Ga2AlAsSb2 (P3m1, No. 156) (+0.75% uniaxial strain along [0001]) was studied in r²SCAN, where its mean atomic volume equals 27.2 Å³ per atom.

Zr4Co4ZnAg intermetallic (C2/m, No. 12) was studied in SOGGA, where its mean atomic volume equals 15.5 Å³ per atom.

TiAuAl2 intermetallic (P4/mmm, No. 123) was studied in MACE-MPA-0 (machine-learned potential), where its mean atomic volume equals 15.7 Å³ per atom.

Within mBEEF, Hf4Nb4MgIn intermetallic (Cmmm, No. 65) (remark: doubtful: it includes the strain energy of another functional's geometry) is found to have a formation energy of -0.08 eV/atom.

Within HSE, A15 Mo3Ir (-2% uniaxial strain along [111]) is found to have a density of states within about 0.2 eV of the Fermi energy of 0.829 states/eV per atom, a ΔE vs. the undeformed cell of 5.196 meV per atom and a uniaxial normal stress (compression negative) of -5.409 GPa.

TlHBr (Immm) was studied in WC, where its mean atomic volume equals 33.0 Å³ per atom.

Within MACE-MPA-0 (machine-learned potential), the niobium tantalum carbide NbTa2C2 (R-3m, No. 166) (on the lattice of NbV2C2) is found to have a wavenumber of the lowest-lying optical phonon at the Brillouin zone centre (negative if imaginary) of 124.0 1/cm.

Within Tersoff (force field), 2H-SiC (remark: without LO-TO splitting) is found to have a highest optical phonon frequency at Γ of 990 1/cm. When SiC (3-layer polytype, F-43m) is measured, the highest zone-centre phonon is 795 cm⁻¹ (Raman).

Within r²SCAN, HfIrSn (F-43m) is found to have a formation energy of -0.82 eV/atom.

Within SevenNet-0 (machine-learned potential), NbTiN2 (Pmc21) is found to have a formation energy of -1.28 eV/atom.

Within TASK, ordered MgAs0.5P3.5 (P1, No. 1) is found to have a computed VBM–CBM gap of 0.99 eV.

YScInAl (P4mm) was studied in HSE, where its formation energy equals -0.50 eV/atom.

Within LDA, the rubidium sodium yttrium chloride RbNa2YCl6 (R3, No. 146) is found to have a hole effective mass m_h* harmonically averaged over directions of 2.529 mₑ.

LiNbO3-type ZnTiO3 (R3c) (-4.5% uniaxial strain along [0001], other dimensions held) was studied in r²SCAN, where its static relative permittivity equals 35.3. In experiments on unstrained ZnTiO3 (R-3), the static permittivity is 20 (at 1 MHz).

WC-type ZrS (-1% biaxial strain in the (10-10) plane) was studied in GGA-PBEsol (remark: without LO-TO splitting), where its highest optical phonon frequency at Γ equals 339 1/cm.

ordered LaI0.5Br2.5 (Cm, No. 8) was studied in r²SCAN+D3(BJ), where its mean atomic volume equals 32.9 Å³ per atom.